DFT results

With GGA-PBEsol, we obtain for La6Cu3Zn10In2Ga9 (P2, monoclinic) (two dopants in close proximity) (remark: doubtful: the average over energy may be far from the value at the Fermi level itself, and can even change the other way) an average DOS within approximately ±0.4 eV of the Fermi level of 0.397 states/eV per atom. With EAM (force field), we obtain for PdCuAg3Au3 (C2, monoclinic) a cell volume per atom of 16.0 Å3/atom. With rVV10, we obtain for a 2D form of ordered PtS1.5Se0.5 (P2/m, monoclinic) (layer number N = 1) a conduction band minimum below the vacuum level of 4.75 eV. With SevenNet-l3i5 (machine-learned potential), we obtain for Cl incorporated on the O sublattice (Cl_{O}) in BaSr3Sb2O (I4mm, tetragonal) (sublattice concentration 1/5) a substitution energy of 2.11 eV. Calculations on the neutral Ni vacancy (V_{Ni}) (site 1 of 3) in TaRhNi2 (Amm2, orthorhombic) (simulation box of 32 atoms) with r²SCAN yield an avg. 1NN radial relaxation around the defect (+ outward, − inward) of -0.008 Å and a maximum host-atom displacement Δr_max of 0.085 Å. Calculations on LaSO (110) (Cmce, orthorhombic) (8.0 Å thick) with r²SCAN yield an ionization energy of 3.94 eV. Calculations on a 2D form of WMoS3Se (Cm, monoclinic) (3 layers thick) with r²SCAN+D3(BJ)-ATM (remark: doubtful) yield a conduction band minimum below the vacuum level of 5.20 eV. Calculations on SnGe4Se2Te3 (11-20) (R3m, rhombohedral) (8.3 Å thick) with GGA-PBEsol yield a conduction band minimum below the vacuum level of 4.14 eV. With vdW-DF-cx, we obtain for Ru incorporated on the Mo sublattice (Ru_{Mo}) in 2H-MoSe2 (P63/mmc, hexagonal) (sublattice concentration 1/8) (remark: doubtful: the moment doesn't fit the electron count, so bands are partly filled on this k-mesh) a net spin magnetisation per cell of 1.248 Bohr magnetons and a maximum site-projected spin moment of 0.465 Bohr magnetons. With r²SCAN, we obtain for the (110) surface of NbW2Mo (Fm-3m) (4.5 Å film) a theoretical energy band gap of 0.00 eV. Calculations on TaNbO5 (Pmc21, orthorhombic) with r²SCAN yield an average nearest-neighbor distance around Nb (CN = 5) of 1.926 Å. With HSE, we obtain for Ga incorporated on the Hg sublattice (Ga_{Hg}) in Mg2CdHgSe4 (I-42m, tetragonal) (sublattice concentration 1/4) a theoretical largest eigenvalue gap in the neighborhood of the Fermi level of 1.842 eV and a theoretical energy gap between occupied and unoccupied states of 0.000 eV. Calculations on SrMg2Sn2 (P4/nmm, tetragonal) with MS-PBEl (remark: doubtful: it includes the strain energy of another functional's geometry) yield a formation energy of -0.44 eV atom⁻¹. With GGA-PBEsol, we obtain for SrLaGaO4 (100) (I4mm, tetragonal) (5.8 Å thick) a γ_surf of 1.23 J/m². Calculations on MnCo5Ga2 (I4/mmm, tetragonal) with PET-OMat-S (machine-learned potential) yield a shear modulus (VRH average) of 72.89 GPa, an E_Hill of 189.9 GPa, a C11 of 290.8 GPa, a C12 of 47.02 GPa, a C13 of 139.7 GPa and a C33 of 209.8 GPa. With DD-RSH-CAM, we obtain for TaPO5 (P4/nmm) a theoretical largest eigenvalue gap in the neighborhood of the Fermi level of 7.235 eV and a theoretical energy gap between occupied and unoccupied states of 7.235 eV. Experiment gives Ba2BiTaO6 (R-3) a band gap of 3.2 eV (film, 40 nm, optical absorption). With HLE17, we obtain for Zr incorporated on the Ba sublattice (Zr_{Ba}) in rhombohedral double perovskite Ba2BiTaO6 (sublattice concentration 1/6) a theoretical largest eigenvalue gap in the neighborhood of the Fermi level of 2.324 eV and a theoretical energy gap between occupied and unoccupied states of 0.951 eV. As measured, ZnO (P63mc) has an ionisation energy of 7.82 eV (photoemission threshold). Calculations on ZnO (001) (Pnma, orthorhombic) (5.2 Å thick) with HSEsol yield an ionization energy of 6.32 eV. With r²SCAN, we obtain for a neutral Al-on-Cu antisite defect (Al_{Cu}) in Hf3RhCu2Al3 (P31m, trigonal) (simulation box of 54 atoms) an avg. 1NN radial relaxation around the defect (+ outward, − inward) of 0.057 Å and a maximum host-atom displacement Δr_max of 0.086 Å. Calculations on the neutral Sn vacancy (V_{Sn}) in HfSnS2 (R-3m, rhombohedral) (36-atom supercell, referenced to the pure elements) with PET-OMAD-S (machine-learned potential) yield an E_f of 0.19 eV. Calculations on the (110) surface of FeNi5 (Pmmm) (4.0 Å film) with GGA-PBEsol yield an average DOS within approximately ±0.2 eV of the Fermi level of 1.422 states/eV per atom, a spin polarization around the Fermi energy of -68.88 % and a maximum site-projected spin moment of 2.846 Bohr magnetons. With GGA-PBEsol, we obtain for In incorporated on the Si sublattice (In_{Si}) in Zr2Si (I4/mcm, tetragonal) (sublattice concentration 1/8) a substitution energy of 2.25 eV. With HSE, we obtain for Al incorporated on the Li sublattice (Al_{Li}) in LiNi2P2 (I4/mmm, tetragonal) (sublattice concentration 1/5) an average DOS within approximately ±0.4 eV of the Fermi level of 0.341 states/eV per atom. With SevenNet-0 (machine-learned potential), we obtain for Ru incorporated on the Fe sublattice (Ru_{Fe}) (next to 2 Al and 12 Fe) in Fe3Al (P4/mmm, tetragonal) (sublattice concentration 1/24) (remark: doubtful: it relaxed to a cell whose proportions differ from the given one's by over 8%) a substitution energy of -0.76 eV. With r²SCAN+D3(BJ)+SOC, we obtain for LuLi4Ag (P6/mmm) (remark: doubtful: it includes the strain energy of another functional's geometry) a formation energy of 0.02 eV atom⁻¹. With r²SCAN, we obtain for MoBr4 (C2/m, monoclinic) a maximum site-projected spin moment of 0.827 Bohr magnetons. With WC, we obtain for Nb3Al2 (100) (P4/mbm, tetragonal) (17.4 Å thick) (remark: doubtful: it includes the strain energy of another functional's geometry) a γ_surf of 2.61 J/m². Calculations on the neutral Mg vacancy (V_{Mg}) in SrMg2Ir4Si4 (I-42m, tetragonal) (simulation box of 33 atoms) with rev-vdW-DF2 yield an average DOS within approximately ±0.4 eV of the Fermi level of 0.391 states/eV per atom. Calculations on Ru incorporated on the vanadium sublattice (Ru_{V}) in paramontroseite VO2 (Ru doping level: 25%) with HSE (remark: doubtful) yield a net spin magnetisation per cell of 1 Bohr magnetons and a maximum site-projected spin moment of 1.321 Bohr magnetons. With WC, we obtain for C14 Laves phase ScTc2 (10-10) (P63/mmc, hexagonal) (13.5 Å thick) (remark: doubtful: it includes the strain energy of another functional's geometry) a γ_surf of 2.33 J/m². With LDA, we obtain for Fe substituting for W (6-fold site) in NbWS3Te (Pmm2) (12.5% Fe) an average DOS within approximately ±0.4 eV of the Fermi level of 0.364 states/eV per atom. With MEAM (force field), we obtain for Fe7Co (I4/mmm, tetragonal) a B0 of 185 GPa.